With PET-MAD-S 1.6 (machine-learned potential), we obtain for ZnPd2MgSr (space group I-4m2) a shear modulus (VRH average) of 23.33 GPa, a Young's modulus (Voigt–Reuss–Hill average) of 62.54 GPa, an elastic stiffness constant C11 of 85.41 GPa, an elastic stiffness constant C12 of 44.20 GPa, an elastic stiffness constant C13 of 57.96 GPa and an elastic stiffness constant C33 of 108.0 GPa.
With DFT (r2SCAN), we obtain for InCuSiTe4 (space group I-4) a V/N of 32 Å3/atom.
Calculations on NiAs-type BaO (space group P63/mmc) (-3% biaxial strain in the (11-20) plane) with DFT (LDA) yield a V/N of 19 Å3/atom.
Calculations on AlTi5 (space group Cmmm) with TM yield an enthalpy of formation of -0.2 eV/atom.
Calculations on ordered Si0.5Ge0.5 (space group P-6m2) with rSCAN yield an enthalpy of formation of 0.0 eV/atom.
Calculations on titanium mononitride (+1.5% biaxial strain in (001), no Poisson relaxation) with DFT (PBEsol) yield a bulk resistivity at room temperature of 17 uOhm cm. When unstrained TiN (Fm-3m) is measured, the resistivity is 21.7 μΩ cm (bulk).
Calculations on Cu3Ni (space group Pmmm) with EAM (force field) yield a V/N of 12 Å3/atom.
Calculations on ordered Zr1.5Ti1.5Te2 (space group Amm2) with rVV10 yield a V/N of 25 Å3/atom.
With M05, we obtain for gallium antimonide (biaxial ε∥ = +1.5%, (110) plane) a calculated smallest valence-to-conduction band gap at the same k-point of 1.153 eV. In the lab, unstrained GaSb (zincblende, F-43m) shows a band gap of 0.81 eV (4 K).
Calculations on MoAg2Cu (space group I4/mmm) with DFT (PBEsol) (remark: without LO-TO splitting) yield a top zone-centre optical mode of 226 cm⁻¹.
Calculations on Mg7CaSe8 (space group F-43m) with DFT (PBEsol) (remark: doubtful) yield a hole effective mass (harmonic mean over directions) of 0.755 m_e.
With DFT (r2SCAN), we obtain for zirconium carbosulfide MAX phase (biaxial ε∥ = +3%, (10-10) plane) a bulk resistivity at room temperature of 21 uOhm cm. In the lab, unstrained Zr2CS (211 MAX phase, hexagonal, P63/mmc) shows a resistivity of 176 μΩ cm (ceramic, 99.2% dense, 293.15 K, four-probe).
With hybrid DFT (HSE06), we obtain for InZnTi4N2 (space group P-6m2) (uniaxial strain ε = -1% along [1-100]) (remark: without LO-TO splitting) a top zone-centre optical mode of 622 cm⁻¹.
With DFT (r2SCAN), we obtain for Sr2Sb2O2S3 (space group C2/m) (-1.2% biaxial strain in the (001) plane) a unit cell dimension a of 12.85 Å, a b of 3.858 Å, a lattice parameter c of 9.469 Å, a density ρ of 4.665 g/cm^3, a mean NN distance of 2.318 Å and a smallest first-neighbour distance of sulfur of 2.692 Å.
With AM05, we obtain for Ca2AlTaO6 (space group Fm-3m) a me* of 0.73 m_e.
Calculations on Ga3La2Ca (space group P4/mmm) with hybrid DFT (HSE06) yield a minimum optical phonon frequency ω_min at the Γ point (imaginary modes negative) of 58.67 cm⁻¹.
With DFT (LDA), we obtain for In4WHf (space group F-43m) an enthalpy of formation of 0.6 eV/atom.
With DFT (r2SCAN), we obtain for infinite-layer NiLaO2 (-2.4% biaxial strain in (001), no Poisson relaxation) (remark: doubtful) a minimum optical phonon frequency ω_min at the Γ point (imaginary modes negative) of 108.0 cm⁻¹.
With DFT (r2SCAN), we obtain for GaAlSc (space group I4/mmm) a V/N of 18 Å3/atom.
Calculations on MgBe3SeTe3 (space group R3m) with PET-OMat-S (machine-learned potential) yield a V/N of 24 Å3/atom.
With MACE-MPA-0 (machine-learned potential), we obtain for LuCuO2 (space group R-3m) (+2% biaxial strain in the (10-10) plane, other dimensions held) a minimum optical phonon frequency ω_min at the Γ point (imaginary modes negative) of 101.2 cm⁻¹.
With HSE06+D3(BJ), we obtain for C2HgN2 (space group I-42d) (2 GPa) (remark: without LO-TO splitting) a top zone-centre optical mode of 2329 cm⁻¹. Experimentally, C2HgN2 (I-42d) at ambient pressure has a highest zone-centre phonon of 2194 cm⁻¹ (infrared spectroscopy).
With DFT (PBEsol), we obtain for SnSi4Ge (space group Cm) a calculated bandgap energy of 0.0 eV.
With DFT (r2SCAN), we obtain for thortveitite-type scandium disilicate (biaxial ε∥ = -1.2%, (001) plane) a unit cell dimension a of 6.435 Å, a b of 8.397 Å, a lattice parameter c of 4.737 Å, a density ρ of 3.428 g/cm^3, a mean NN distance of 1.704 Å and a smallest first-neighbour distance of oxygen of 1.605 Å. Experimentally, Sc2Si2O7 (C2/m) has a = 6.503, b = 8.498, c = 4.682 Å (structure refinement, on the paper's own axes). Experimentally, unstrained Sc2Si2O7 (C2/m) has a density of 3.39 g/cm³.